- Al2Ga2SbAs3 (Pmm2): DD-RSH-CAM calculated minimum direct band gap 1.415 eV
- CdZn3S3Te (P3m1), under 2 GPa: r²SCAN frequency of the lowest Γ-point optical mode (negative values denote imaginary frequencies) 37.81 cm-1
- MgZn2S3 (P3m1), +1% biaxial strain in the (0001) plane: LDA mean atomic volume 19.9 Å3/atom
- half-Heusler YPdSb (F-43m): r²SCAN (remark: without LO-TO splitting) highest-frequency Γ mode without LO–TO splitting 175 cm-1
- ordered Ge0.3Si0.7 (R3m), ε_biax = +1.5% in the (0001) plane: AM05 calculated VBM–CBM gap 0.39 eV [experiment: Ge0.3Si0.7 (alloy, amorphous): optical gap 1.55 eV (film, hydrogenated (a-Si1-xGex:H), glow discharge)]
- gadolinium copper oxide Gd3CuO6 (P-1): LDA+U mean atomic volume 12.8 Å3/atom
- Ag6SbAsO8 (P23): HSE (remark: doubtful: the cell and its end members may not have kept one structure) ΔH_mix relative to Ag3AsO4 (P-43n) and Ag3SbO4 (P-43n) 4.451 meV per atom
- rhombohedral bismuth (R-3m): LDA (remark: without LO-TO splitting) highest-frequency Γ mode without LO–TO splitting 98 cm-1 [experiment: highest zone-centre phonon 90 cm⁻¹ (rhombohedral, single crystal, 300 K, Raman scattering)]
- lanthanum phosphide La2P (I41/amd): HSE calculated VBM–CBM gap 0.00 eV
- indium aluminum gallium phosphide InAlGa2P4 (Pmm2): GGA-PBEsol highest Gamma-point phonon wavenumber of the calculated cell 441.2 cm-1, ΔH_mix relative to InGa3P4 (Pmm2) and InAl3P4 (Pmm2) 3.526 meV per atom
- cubic stannic oxide (Pa-3), uniaxial [111] strain of +1%: PET-MAD-S 1.6 (machine-learned potential) mean atomic volume 11.1 Å3/atom [experiment: unstrained SnO2 (P42/mnm): volume 11.92 Å³/atom (diffraction)]
- Ba2Li2CoO2Se2 (I4/mmm): GGA-PBEsol B_0 63 GPa